Cd₃SSeTe [Imm2], (100) surface plane, 8.9 Å film by DFT-PBE → mean distance to the nearest neighbour 2.616 Å, distance between the film's outermost nuclei 7.144 Å, shortest distance between two atoms 2.519 Å
cinnabar HgTe [P3₁21] by PBEsol+D3(BJ) → calculated smallest direct gap 0.645 eV; vs lab value: HgTe (F-43m): band gap = 0.0 eV (300 K)
NaCl-type NaI, (001) surface plane, 12.8 Å film by hybrid DFT (HSE06) → ionization energy 6.7 eV; vs lab value: NaI (Fm-3m): ionisation energy = 7.26 eV (photoelectric threshold)
NbWSe₄ [P6̄m2], Sc substituting for W, 1 in 4 by LAK (remark: doubtful) → density of states within about 0.4 eV of the Fermi level 0.590 states/eV per atom
CuPt-ordered InGaP₂ by DFT (LDA) → calculated widest gap near the Fermi level 0.374 eV, calculated gap between filled and empty levels 0.374 eV; vs lab value: band gap = 1.85 eV (CuPt-ordered, 298 K, ordered alloy, smallest gap observed)
Ta₅Nb [P2/m], (100) surface plane, 11.4 Å film by DFT-PBEsol → density of states within about 0.2 eV of the Fermi level 1.110 states/eV per atom
GaAlP2 [P3m1], (11-20) surface, 5.8 Å film by CHGNet 0.3.0 (machine-learned potential) → surface energy 0.5 J/m²
HfOS [P2₁3], (001) surface plane, 5.7 Å film by DFT-PBEsol (remark: doubtful) → shortest distance between two atoms 1.913 Å
ZrTi₃Si₈ [Amm2], As substituting for Si (next to 2 Si, 4 Ti and 2 Zr), 1 in 24 by DFT (LDA) (remark: doubtful: it includes the strain energy of another functional's geometry) → substitution energy 0.3 eV
Mg₂SnSiO₆ [R3], Ga substituting for Si, 1 in 4 by DFT-PBEsol → net spin moment of the cell 0.985 μB, largest spin moment on one atom 0.061 μB
Na6ZnS4 [P63mc] by DFT (LDA) → calculated band gap 2.0 eV; vs lab value: band gap = 3.47 eV (diffuse reflectance)
TiSSe, sheet by DFT-PBEsol → lattice constant a 3.409 Å, height between the outermost atoms 2.974 Å
In4Al4P4SbAs3 [Cm] by DFT-PBE → volume 26 Å³ per atom
TaNbC, (112̄0) slab, about 9 Å thick, with V for the outermost Ta by DFT-PBEsol → mean distance to the nearest neighbour 2.090 Å, height between the outermost atoms 7.619 Å, distance from a replaced site to the nearest atom of the rest of the film 1.974 Å
AlOCl [Pmmn] by PBE+D3 → calculated band gap 5.6 eV
In₃AsSb₂ [Cm], under +2.25% of biaxial strain in the (001) plane by DFT-PBEsol → calculated gap between filled and empty levels 0.064 eV
HfO₂ [P3̄m1], nanosheet, 1 layer by DFT (LDA) → electron affinity 3.3 eV; vs lab value: HfO2 (phase not stated): electron affinity = 2.5 eV
GaAl₂SbAs₂ [P3m1], (112̄0) surface plane, 8.4 Å film by rev-vdW-DF2 → electron affinity 4.2 eV
MgY₂ [R32], Sc substituting for Y (next to 4 Mg and 8 Y), 1 in 16 by DFT-PBEsol → substitution energy 0.1 eV
B2 RhAl [Pm3̄m] by DFT-PBE → formation energy -1.1 eV per atom; vs lab value: formation enthalpy = -212.7 kJ/mol (powder, direct synthesis calorimetry)
Ga₂InN₃ [R3], As substituting for N (site 1 of 4), 1 in 12 by DFT (r2SCAN) → lattice constant a 5.858 Å, lattice constant c 16.37 Å, mean distance from the doped site to its 4 nearest neighbours 2.394 Å, change in volume per atom 5.865 %
CaMgF₄ [P4/mmm] by PET-MAD-S 1.6 (machine-learned potential) → energy of mixing from CaF2 and MgF2 in the Fm-3m structure 44.73 meV/atom
SnSiO₄ [Cmmm], (010) surface plane, 9.7 Å film by DFT-PBEsol → ionization energy 7.0 eV
GaAlNAs [P3m1], neutral Al self-interstitial, 36-atom cell by DFT-PBE → largest shift of a host atom 1.446 Å